Computed values

When Hf$_2$O$_9$Pb$_3$Zr (Cmm2) is calculated with PBE, the calculated density is 9.116 g cm⁻³, the ⟨d$_{NN}$⟩ is 2.154 Å, the a is 5.885 Å, the lattice parameter b is 17.65 Å, the lattice parameter c is 4.257 Å and the average distance from the Hf site to its first coordination shell is 2.007 Å.
We ran WC on TlReS4 (I41/amd) and found that its conduction-band effective mass is 0.71 m_0.
When GeHfO$_6$Zn$_2$ (R3) ((0001) biaxial strain, ε$_∥$ = +1.6%, ε$_⊥$ = 0) is calculated with HSE06, the calculated electronic band gap is 4.3 eV.
When ε-NTi$_2$ (P4$_2$/mnm) ((001) biaxial strain, ε$_∥$ = +1%, ε$_⊥$ = 0) is calculated with PBE, the ⟨d$_{NN}$⟩ is 2.087 Å, the shortest Ti–neighbor distance in the first coordination shell is 2.087 Å and the first-shell Ti bond distance (max.) is 2.105 Å.
When Se$_4$Ta$_3$ (C2/m) is calculated with PET-OMat-S (machine-learned potential) (remark: without LO-TO splitting), the top zone-centre optical mode is 248 cm^-1.
When BiCuMg (P4/nmm) is calculated with PBE+D4 (remark: doubtful: the cell isn't fully relaxed), the density of states within about 0.2 eV of the Fermi energy is 0.243 states/eV per atom.
When K2NiInF7 (Ima2) is calculated with PBE+U, the magnetization M is 0.0 μ_B/atom.
When Ni$_3$O$_4$Zn (Pm$\bar{3}$n) is calculated with PBE, the calculated density is 6.604 g cm⁻³, the ⟨d$_{NN}$⟩ is 1.947 Å, the a is 5.356 Å and the mean Ni-site bond distance (CN = 4) is 1.894 Å.
We ran r2SCAN on CMoV (P3m1) and found that its cell volume per atom is 12 Å3/atom.
When O$_8$SiSn$_2$Ti (P3m1) is calculated with PW91 (remark: doubtful: it includes the strain energy of another functional's geometry), the formation energy from the elements is -1.9 eV atom⁻¹.
When HgZnSSe (P3m1) is calculated with PBEsol, the cell volume per atom is 24 Å3/atom.
We ran GFN1-xTB (tight binding) on rutile-type O$_2$Ru (at a pressure of 1.5 GPa) and found that its cell volume per atom is 10 Å3/atom. Experimentally, O2Ru (P42/mnm) at ambient pressure has a volume of 10.46 Å³/atom (diffraction).
When CuCo2Ni (Pmm2) (+3.38% shear strain between [100] and [001]) is calculated with PBE, the density of states within about 0.2 eV of the Fermi energy is 1.068 states/eV per atom, the avg. Fermi velocity v$_F$ is 2.618 10⁵ m/s, the spin polarization ratio near the Fermi energy is -70.71 %, the maximum local spin moment is 1.804 Bohr magnetons and the E$_{strain}$ is 2.768 meV per atom.
When AgCo2 (P-3m1) is calculated with PBE, the bulk modulus is 146 GPa.
We ran PBE on Ni3Pb2S2 (R-3m) and found that its cell volume per atom is 18 Å3/atom. As measured, it has a volume of 17.51 Å³/atom (diffraction).
When PdPtSi$_2$ (P2$_1$/m) is calculated with MACE-MPA-0 (machine-learned potential), the formation energy from the elements is -0.6 eV atom⁻¹.
When AgAu$_4$PdSn$_6$ (P3m1) is calculated with PET-OMat-S (machine-learned potential), the lowest q = 0 optical phonon frequency ν$_{opt}$ (minus sign if imaginary) is 26.29 cm^-1.
We ran PBE on CNi$_2$V$_4$ (Fd$\bar{3}$m) and found that its a is 10.91 Å.
We ran r2SCAN on geikielite (MgO$_3$Ti) (R$\bar{3}$) (at a pressure of 10 GPa) (remark: without LO-TO splitting) and found that its top zone-centre optical mode is 752 cm^-1. In the lab, MgO3Ti (R-3) at ambient pressure shows a highest zone-centre phonon of 714 cm⁻¹ (powder, 293 K, Raman spectroscopy).
When Br$_2$Na$_2$OTl$_2$ (I4/mmm) is calculated with MACE-MPA-0 (machine-learned potential) (remark: doubtful: it includes the strain energy of another functional's geometry), the formation energy from the elements is -1.1 eV atom⁻¹.
When a sheet of GeSe (-2% uniaxial strain in its plane, at right angles to a shortest lattice vector) is calculated with PBEsol, the valence band maximum below the vacuum level is 4.3 eV.
When ordered Mg$_{0.5}$Cd$_{0.5}$Te (I$\bar{4}$2d) is calculated with mBJ, the calculated minimum direct energy gap is 2.633 eV.
We ran MACE-MPA-0 (machine-learned potential) on O$_3$RuTi (R3c) (-3% equibiaxial strain in (0001)) and found that its E$_{strain}$ is 10.82 meV per atom and its average in-plane stress (tensile positive) is -5.869 GPa.
We ran GFN1-xTB (tight binding) on ordered Si$_{0.5}$Sn$_{0.5}$ (P6$_3$mc) (at a pressure of 2 GPa) and found that its cell volume per atom is 27 Å3/atom.
We ran SevenNet-0+D3(BJ) (machine-learned potential) on CH (P-3m1) and found that its cell volume per atom is 6 Å3/atom.
We ran PBEsol on ordered Hf$_{0.25}$Zr$_{0.25}$Ti$_{0.5}$O$_2$ (Pmm2) (uniaxially strained by +3.6% along [001]) and found that its first-shell O bond distance (max.) is 2.216 Å and its avg. transverse strain ε$_T$ is -1.121 %.
When SrRu2ZrO6 (Fm-3m) is calculated with SevenNet-0 (machine-learned potential), the bulk modulus is 202 GPa.
When Al$_4$Sr (I4/mmm) (+1.6% equibiaxial strain in (100)) is calculated with r2SCAN, the lowest q = 0 optical phonon frequency ν$_{opt}$ (minus sign if imaginary) is 72.30 cm^-1.
We ran PBEsol on β-MoSi$_2$ (remark: without LO-TO splitting) and found that its top zone-centre optical mode is 416 cm^-1. Experiment gives MoSi2 (I4/mmm) a highest zone-centre phonon of 440 cm⁻¹ (Raman scattering).
When Ba$_2$O$_9$SnSrZr$_2$ (P3m1) (at a pressure of 16 GPa) is calculated with HSE06@PBE, the calculated minimum direct energy gap is 6.304 eV.
We ran r2SCAN on a free-standing 2D crystal of ClInO and found that its valence band maximum below the vacuum level is 8.1 eV.
When rutile NbO$_2$ is calculated with PBE, the formation energy from the elements is -2.5 eV atom⁻¹. Experimentally, it has a formation enthalpy of -190.9 kcal/mol (tetragonal, TiO2 type, 298 K).